First-principles data

| formula | space group | case | experimental value | functional | volume [Å³/atom] |
|---|---|---|---|---|---|
| Cd3SbI3 | Pm | - | - | r2SCAN meta-GGA | 42 |
| intermetallic CoIr3 | Pm-3m | under biaxial strain of +2.4% in the (001) plane | - | PET-OMAD-S (machine-learned potential) | 14 |
| C2H2N2Se | Pnma | - | - | rVV10 | 15 |
| delta-gallium selenide | - | -1.2% [1-100] uniaxial strain | unstrained GaSe (P63mc): volume = 24.41 Å³/atom (diffraction) | rev-vdW-DF2 | 25 |